At the DFT (PBE) level, AlGaInN3 in Imm2 (+2.4% (001) biaxial strain) shows an average volume per atom of 13 Å3/atom.
According to DFT (PBE), GaAg4Mn2Si in R-3m has an average volume per atom of 16 Å3/atom.
According to PET-OMat-S (machine-learned potential), ZrSi2 in Fm-3m has an average volume per atom of 21 Å3/atom. Experimentally, ZrSi2 (Cmcm) has a volume of 16.79 Å³/atom (diffraction).
At the DFT (r2SCAN) level, ordered CoGe0.25Si0.75 in R3 (-0.75% (0001) biaxial strain) shows an average volume per atom of 11 Å3/atom.
At the DFT (PBE) level, Ni3Pd2PtSi3 in Pm (-2% (001) biaxial strain) shows an average volume per atom of 13 Å3/atom.
According to DFT (PBE), AlCo in R-3m (ferromagnetic (10-11) planes stacked antiferromagnetically) has an average volume per atom of 12 Å3/atom.
At the PET-OMAD-S (machine-learned potential) level, hexagonal WN in P-6m2 shows an average volume per atom of 10 Å3/atom. In experiments on it, the volume is 10.23 Å³/atom (diffraction).
At the SCAN level, Ga3Y in Pm-3m shows an average volume per atom of 19 Å3/atom.
According to PBE+D3(BJ), ordered Na0.5Li0.5BO2 in I-4 (-2.4% uniaxial deformation along [110]) has an average volume per atom of 8 Å3/atom.
According to DFT (PBEsol), Ta2N in P-3m1 has an average volume per atom of 13 Å3/atom.
According to DFT-LDA, TiVSi4 in P2/c (+2% uniaxial strain along [100]) has an average volume per atom of 13 Å3/atom.
At the DFT (PBEsol) level, Zr2PbBaO6 in Amm2 shows an average volume per atom of 15 Å3/atom.
According to DFT (PBE), Hf2Ni3Si4 in Cmce (+1% biaxial strain in the (001) plane) has an average volume per atom of 14 Å3/atom.
At the DFT (PBEsol) level, ordered Hf0.25Zr0.5Ti0.25O2 in P2 shows an average volume per atom of 13 Å3/atom.
According to PBE+D3(BJ), ReW3Se8 in P-6m2 (external pressure of 4.5 GPa) has an average volume per atom of 18 Å3/atom.
At the DFT (PBEsol) level, CrSr2O4 in Fmmm (remark: not the ground state; doubtful: it relaxed to a cell whose proportions differ from the given one's by over 8%) shows an average volume per atom of 13 Å3/atom. Experimentally, CrSr2O4 (Pna21) has a volume of 14.80 Å³/atom (diffraction).
At the DFT (PBE) level, CoNiZnSn in P4mm (+1.2% biaxial strain in the (001) plane) shows an average volume per atom of 14 Å3/atom.
At the DFT (PBEsol) level, tetragonal BaTiO3 in P4mm shows an average volume per atom of 13 Å3/atom. In experiments on BaTiO3 (P4mm), the volume is 12.85 Å³/atom (diffraction).
At the DFT (r2SCAN) level, BaTe3 in P-42_1m shows an average volume per atom of 36 Å3/atom.
At the DFT (PBE) level, MoW2O9 in P4/mmm shows an average volume per atom of 14 Å3/atom.
According to DFT (PBE), CuAu-I ordered InGaAs2 in P-4m2 has an average volume per atom of 27 Å3/atom.
According to DFT (PBEsol), ZnSiN2 in P3m1 (+0.5% uniaxial deformation along [0001]) has an average volume per atom of 10 Å3/atom.
According to DFT (PBEsol), Sn2Ge5Si in Pm (+1.5% uniaxial strain along [100]) has an average volume per atom of 25 Å3/atom.
According to DFT (r2SCAN), Zr3NbMo2N6 in Cm (-0.5% biaxial strain in the (010) plane) has an average volume per atom of 11 Å3/atom.